Calculated properties

Formula & Space group & System & experiment & Method & Remark & Result \\
\hline
Ge4Si & No. 12 & (1 0 0) slab, 17.2 Å film with H-terminated surfaces & Si0.2Ge0.8 (hexagonal (lonsdaleite, 2H) random alloy, P63/mmc): band gap = 0.57 eV (nanostructure, 4 K, photoluminescence) & HSE06@PBE & - & computed lowest direct band-gap energy E_dir 1.487 eV \\
Ca2Si2As3Br3 & No. 8 & - & - & PBEsol & - & cell volume per atom 26.8 Å3/atom \\
gold nickel antimonide AuNiSb2 & No. 164 & (11-20) slab, thickness t = 4.2 Å & - & PET-OMat-S (machine-learned potential) & - & surface energy per unit area 0.56 J/m2 \\
niobium tungsten molybdenum carbide NbWMoC3 & No. 38 & (0 1 0) slab, thickness t = 5.9 Å & - & PBEsol & - & DOS within ~0.2 eV of E_F 0.553 states/eV per atom \\
Ge2SSe & - & 2D slab & - & PBEsol & - & electron affinity χ 3.35 eV \\
magnesium cadmium sulfide MgCdS2 & No. 160 & (11-20) slab, thickness t = 6.1 Å & - & LDA & - & ionization energy 6.12 eV \\
Sn2Sb2Te5 & No. 8 & - & - & PBEsol & - & computed band-gap energy 0.00 eV \\
Li2Ag2Sn2Sb3As & No. 42 & - & - & PBE+D3 & - & DOS within ~0.4 eV of E_F 0.210 states/eV per atom; alloy formation enthalpy from the P-4m2 parent compounds LiAgSnSb2 and LiAgSnAs2 3.151 meV/atom \\
Cu & - & (1 1 0) slab, thickness t = 6.3 Å & Cu (Fm-3m): mean surface energy = 1.6 J/m² (solid just below melting point, approximate) & r2SCAN+rVV10 & - & surface energy per unit area 2.11 J/m2 \\
L12 PdAu3 & - & - & - & PBE & - & crystallographic density D_x 16.81 g/cc; average distance from each atom to its closest neighbor 2.899 Å; lattice parameter along the a axis 4.099 Å; mean separation ⟨d⟩ between palladium and its 12 closest neighbors 2.899 Å; mean separation ⟨d⟩ between gold and its 12 closest neighbors 2.899 Å \\
Fe & Fm-3m & - & a = 3.59 Å (fcc, metastable fcc phase); Fe (α, bcc, Im-3m): density = 7.87 g/cm³ (298 K) & PBEsol & doubtful & lattice parameter along the a axis 3.403 Å; crystallographic density D_x 9.410 g/cc; average distance from each atom to its closest neighbor 2.406 Å; mean separation ⟨d⟩ between iron and its 12 closest neighbors 2.406 Å \\
hafnium tin selenide HfSnSe4 & No. 10 & - & - & PBE+D3(BJ) & - & average spacing between adjacent layers 6.021 Å \\